First-principles data

1. In2GaP2As [P3m1]: PET-MAD-S 1.6 (machine-learned potential) volume 24.7 Å³ per atom
2. Al4TeSe2S [P3m1]: SevenNet-l3i5+D3(BJ) (machine-learned potential) shear modulus (Hill average) 11.85 GPa, Young's modulus (Hill average) 30.29 GPa, elastic constant C11 70.05 GPa, elastic constant C12 24.18 GPa, elastic constant C13 8.83 GPa, elastic constant C33 21.47 GPa
3. NbSi7C8 [P3m1]: DFT (PBE) volume 11.0 Å³ per atom
4. PbRu3O8 [C2/m]: MACE-MPA-0 (machine-learned potential) lowest optical phonon at the zone centre (negative if imaginary) 53.76 cm⁻¹
5. MoAl [Cmmm]: PET-OMat-S (machine-learned potential) (remark: without LO-TO splitting) highest zone-center phonon frequency 355 cm⁻¹
6. LaAl2ScO6 [P3m1]: DFT (PBE) formation energy -2.76 eV per atom
7. KFeSe2 [C2/c]: DFT (PBEsol) volume 25.7 Å³ per atom
8. CaCu2SnSe4 [I-4]: MACE-MPA-0 (machine-learned potential) volume 26.5 Å³ per atom
9. Cs2SnGeBr6 [P4/mmm], +0.75% shear strain between [100] and [001]: DFT (PBEsol) theoretical band gap 0.00 eV [measured: unstrained Cs2SnGeBr6 (alloy, Pm-3m): band gap 1.9 eV (diffuse reflectance)]
10. ordered Ga0.5Al0.5N [P3m1], P3m1 order with 12% unlike pairs: DFT (PBEsol) energy relative to the P3m1 order with 25% unlike pairs -1.026 meV/atom
11. WTe2, sheet: PET-MAD-S 1.6 (machine-learned potential) (remark: without LO-TO splitting) highest zone-center phonon frequency 239 cm⁻¹
12. TiNb3Ru4 [P4/mmm]: SevenNet-0 (machine-learned potential) bulk modulus 231 GPa
13. wurtzite GaP [P63mc]: DFT (PBE) volume 21.3 Å³ per atom [measured: GaP (F-43m): volume 20.24 Å³/atom (diffraction)]
14. NiZnO2 [P-4m2]: rigid-ion Morse (force field) (remark: not the ground state; doubtful: it relaxed to a cell whose proportions differ from the given one's by over 8%) volume 11.8 Å³ per atom
15. MgZnO2 [Cm], at 2 GPa: r2SCAN meta-GGA volume 11.7 Å³ per atom
16. NaCuHfSe3 [Pnma], +3.6% uniaxial strain along [001]: DFT (PBEsol) volume 22.0 Å³ per atom [measured: unstrained NaCuHfSe3 (Pnma): volume 22.00 Å³/atom (diffraction)]
17. orthorhombic zinc germanium nitride: DFT (PBE) lattice constant a 5.511 Å, lattice constant b 6.496 Å, lattice constant c 5.249 Å, density 5.869 g/cm³, mean distance to the nearest neighbour 1.919 Å, shortest distance from Zn to another atom 2.049 Å [measured: a = 5.467, b = 6.446, c = 5.191 Å (powder XRD, on the paper's own axes)]
18. TiNbRu2 [P4/mmm], +2% biaxial strain in the (001) plane: WC theoretical band gap 0.00 eV
19. WSiC2 [P3m1], -1.5% uniaxial strain along [11-20]: r2SCAN meta-GGA density of states within about 0.4 eV of the Fermi level 0.314 states/eV per atom
20. Ag2CuSn [Pmn21]: DFT (PBEsol) volume 16.8 Å³ per atom
21. LiMgAs [F-43m], -0.75% uniaxial strain along [001]: GW (G0W0 from PBE) theoretical smallest direct gap 2.537 eV
22. Sb3AsSe3 [R3m], +1.2% uniaxial strain along [1-100]: r²SCAN+rVV10 (remark: doubtful) mean electron effective mass 1.20 electron masses
23. rock-salt TaC [Fm-3m], +1.5% uniaxial strain along [001]: PET-MAD-S 1.6 (machine-learned potential) energy relative to the unstrained cell 4.251 meV/atom, uniaxial stress, positive in tension 8.096 GPa
24. L10 iron platinum: DFT (PBEsol) (remark: without LO-TO splitting) highest zone-center phonon frequency 239 cm⁻¹